DFT results

According to PBE, CdZnO$_2$ in No. 115 ((100) in-plane biaxial strain of +1%) has an energy relative to the unstrained cell of 1.345 meV/atom and a mean in-plane stress, positive in tension of 1.613 GPa.
According to PBE+D3(BJ), In$_3$GaO$_6$ in No. 155 ((10$\bar{1}$0) in-plane biaxial strain of +2.25%) has a mean electron mass of 0.15 m_e.
According to LDA, PZT 50/50 (Pb$_2$ZrTiO$_6$) in No. 25 ((001) in-plane biaxial strain of +0.5%) has a calculated band gap of 2.2 eV.
According to PBE0@PBE, Cd$_6$S$_3$Se$_2$Te in No. 157 (ε_[1$\bar{1}$00] = +1.5%, uniaxial) has a calculated smallest direct gap of 1.977 eV.
According to PBEsol, ZnGeN2 in P3m1 has a density of 5.968 g/cm³, a mean distance to the nearest neighbour of 1.881 Å, a lattice constant a of 3.175 Å, a lattice constant c of 5.291 Å and a mean distance from the Ge site to its first shell of neighbours of 1.796 Å.
According to r2SCAN, KPb$_2$Br$_5$ in No. 140 (remark: doubtful) has a mean electron mass of 0.49 m_e.
According to revPBE, HfSnO$_4$ in No. 115 has a hole mass (harmonic mean over directions) of 1.865 m_e.
According to r²SCAN+rVV10, Sb2Te3 in R-3m has a volume of 33 Å³/atom. Measurements on it find a volume of 31.97 Å³/atom (302 K, diffraction).
At the PET-MAD-S 1.6 (machine-learned potential) level, RhPt in R-3m (+1.6% biaxial strain in the (0001) plane, other dimensions held) shows an energy relative to the unstrained cell of 11.98 meV/atom and a mean in-plane stress, positive in tension of 7.963 GPa.
At the RPBE level, ε-tantalum nitride in No. 189 (ε_[0001] = -0.8%, uniaxial) shows a calculated band gap of 0.0 eV. In the lab, unstrained TaN (ε, hexagonal, P-62m) shows a band gap of 0 eV (a metal, no gap).
According to PET-OMat-S (machine-learned potential), spinel zinc thiochromite (ε_[001] = -0.5%, uniaxial) has a lowest optical phonon at the zone centre (negative if imaginary) of 114.8 cm⁻¹.
At the rSCAN level, VNiSi in No. 216 shows a density of states within about 0.2 eV of the Fermi level of 1.161 states/eV per atom, a mean Fermi velocity of 1.418 10⁵ m/s, a spin polarisation near the Fermi level of 95.76 % and a largest spin moment on one atom of 0.926 μB.
According to TPSS, a 2D form of WMo$_2$S$_6$ (+2.4% in-plane biaxial strain) has a calculated band gap of 1.1 eV.
At the PBEsol level, Al$_2$PAs in No. 160 shows a volume of 22 Å³/atom.
According to PBE, SrCu$_2$N$_2$ in No. 10 ((010) in-plane biaxial strain of +1.5%) has a density of states within about 0.2 eV of the Fermi level of 0.704 states/eV per atom, an energy relative to the unstrained cell of 3.041 meV/atom and a mean in-plane stress, positive in tension of 2.265 GPa.
At the PBE+D3(BJ) level, CdHgBr4 in C2/m (on the lattice of CdHgCl4) shows a lowest optical phonon at the zone centre (negative if imaginary) of 36.99 cm⁻¹, a mean electronic relative permittivity of 5.336 and a long-wavelength refractive index (mean over directions) of 2.310.
At the LDA level, Ta$_2$Nb$_2$Si$_3$Ge in No. 6 ((001) in-plane biaxial strain of -1.5%) shows a density of states within about 0.2 eV of the Fermi level of 0.368 states/eV per atom.
At the r2SCAN level, copper monosulfide (CuS) in No. 225 (remark: doubtful: it includes the strain energy of another functional's geometry) shows an energy of formation of -0.2 eV/atom. Experimentally, CuS (covellite, P63/mmc) has a formation enthalpy of -53.1 kJ/mol, or -0.275 eV/atom (298.15 K).
At the PBEsol level, SrRuO3 in P4/mbm shows a volume of 12 Å³/atom. As measured, SrRuO3 (Pnma) has a volume of 12.08 Å³/atom (diffraction).
According to PBE, GeSi$_5$ in No. 156 ((0001) in-plane biaxial strain of +2%) (remark: doubtful) has a mean electron mass of 0.30 m_e.
According to PBE+D3(BJ), scandium(III) telluride (Sc$_2$Te$_3$) in No. 166 has a volume of 28 Å³/atom. Measurements on Sc2Te3 (Fddd) find a volume of 29.41 Å³/atom (298 K, diffraction).
According to PBE, wurtzite CdS in P63mc has a density of 4.594 g/cm³, a mean distance to the nearest neighbour of 2.568 Å, a lattice constant a of 4.200 Å, a lattice constant c of 6.836 Å and a mean distance from the Cd site to its 4 nearest neighbours of 2.569 Å. In the lab, CdS (P63mc) shows a density of 4.82 g/cm³ (300 K) and a = 4.135 Å (300 K).
At the rev-vdW-DF2 level, cubic BaMoO$_3$ ((110) in-plane biaxial strain of -2%) shows a volume of 13 Å³/atom.
At the PBEsol level, SrPbHf$_2$O$_6$ in No. 123 shows a shear modulus (Hill average) of 98.52 GPa, a Young's modulus (Hill average) of 249.6 GPa, an elastic constant C11 of 364.1 GPa, an elastic constant C12 of 85.59 GPa and an elastic constant C13 of 85.17 GPa.